First-principles data

| formula | space group | system | lab value | method | remark | result |
|---|---|---|---|---|---|---|
| Ag2SnSiTe4 | P1 | +1.5% uniaxial strain along [010] | - | DFT-HSE06 | - | calculated bandgap energy 0.4 eV |
| K$_3$NaNb$_4$O$_{12}$ | No. 229 | -3.6% biaxial strain in the (111) plane | - | DFT-PBEsol | - | cell volume per atom 12 Å³/atom |
| MgPt$_4$PdSb | No. 123 | - | - | rev-vdW-DF2 | - | density of electronic states g(E) within roughly 0.2 eV on either side of the Fermi level 0.376 states/eV per atom |
| LuCr$_4$C$_4$ | No. 87 | - | - | DFT-PBEsol | - | cell volume per atom 10 Å³/atom |
| C$_2$N$_2$Se | No. 61 | - | - | DFT (LDA) | - | hole effective mass m$_h$* harmonically averaged over directions 1.871 mₑ |
| BaAgNaSe$_2$ | No. 67 | - | - | HSE12+SOC | doubtful | hole effective mass m$_h$* harmonically averaged over directions 1.713 mₑ |
| LaYIr2Zn | Pmmn | at 1.5 GPa | - | BEEF-vdW | - | density of electronic states g(E) within roughly 0.4 eV on either side of the Fermi level 0.585 states/eV per atom |
| PdSn3 | Cmce | - | - | DFT (LDA) | - | density of electronic states g(E) within roughly 0.4 eV on either side of the Fermi level 0.379 states/eV per atom |
| sinoite (disilicon dinitride oxide) | - | +3.6% shear strain between [100] and [010] | - | DFT-HSE06 | - | average electron effective mass 0.46 mₑ |
| Pd$_2$FeCo | No. 44 | on the lattice of Mn2FeCo | - | DFT-r2SCAN | - | density of electronic states g(E) within roughly 0.2 eV on either side of the Fermi level 0.702 states/eV per atom; mean Fermi velocity ⟨v$_F$⟩ 3.132 10⁵ m/s; spin polarization ratio near the Fermi energy -67.16 %; largest atomic spin magnetic moment 3.264 μB; orbital moment m$_{orb}$ of the most strongly magnetic element 0.045 μB |
| Sc$_3$IrRhGe | No. 139 | - | - | DFT-PBEsol | - | density of electronic states g(E) within roughly 0.4 eV on either side of the Fermi level 0.425 states/eV per atom |
| manganese aluminum boride MAB phase | No. 65 | +1.2% biaxial strain in the (100) plane | unstrained Mn2AlB2 (Cmmm): volume 9.35 Å³/atom (diffraction) | DFT-PBEsol | - | cell volume per atom 9 Å³/atom |
| PbCd$_3$S$_4$ | No. 6 | +1.5% biaxial strain in the (001) plane | - | TM | doubtful: it relaxed to a cell whose proportions differ from the given one's by over 8% | hole effective mass m$_h$* harmonically averaged over directions 0.968 mₑ; strain energy 2.475 meV/atom; ⟨σ$_∥$⟩ (tension positive) 1.093 GPa |
| AgAu$_3$In | No. 2 | - | - | PET-OMat-S (machine-learned potential) | - | ΔH$_f$ -0.1 eV/atom |
| CdHg$_3$S$_2$Te$_2$ | No. 160 | - | - | Stillinger-Weber (force field) | - | cell volume per atom 29 Å³/atom |
| BiCrCl$_6$ | No. 5 | spins up-up-down | - | r2SCAN+rVV10 | - | net magnetization 0.1 Bohr magnetons per atom |
| CaC2 | I4/mmm | at 4 GPa | - | DFT-PBEsol | - | relative change in volume ΔV/V$_0$ -5.813 % |
| FeNi$_2$Te$_4$ | No. 12 | - | - | PET-OMat-S (machine-learned potential) | - | arithmetic mean of the Voigt and Reuss shear moduli 38.06 GPa; VRH Young's modulus 94.74 GPa; Poisson's ratio (Voigt–Reuss–Hill average) 0.245; polycrystalline longitudinal sound velocity 3.739 km s⁻¹; aggregate shear-wave velocity V$_S$ 2.174 km s⁻¹; Debye temperature from elastic wave velocities 263.9 K |
| RbBrF$_2$ | No. 166 | - | - | vdW-DF-cx | - | elastic tensor component C$_{44}$ -0.37 GPa |
| Sc$_2$TiVO$_6$ | No. 146 | - | - | r2SCAN+rVV10 | not the ground state | cell volume per atom 11 Å³/atom |
| LaAlCl$_6$ | No. 5 | on the lattice of YAlCl6 | - | r2SCAN+D3(BJ) | - | calculated bandgap energy 5.0 eV |
| CaLaAuZn | No. 216 | - | - | PET-OMAD-S (machine-learned potential) | - | polycrystalline longitudinal sound velocity 3.483 km s⁻¹; aggregate shear-wave velocity V$_S$ 1.855 km s⁻¹; Debye temperature from elastic wave velocities 212.7 K |
| Zr2TiWSi4 | Pm | +2.25% biaxial strain in the (001) plane, other dimensions held | - | DFT-PBEsol | - | density of electronic states g(E) within roughly 0.2 eV on either side of the Fermi level 0.605 states/eV per atom; strain energy 18.68 meV/atom; ⟨σ$_∥$⟩ (tension positive) 8.026 GPa |
| Mg$_2$Sn$_2$HgTe$_5$ | No. 8 | - | - | DFT-r2SCAN | - | ΔH$_f$ -0.5 eV/atom |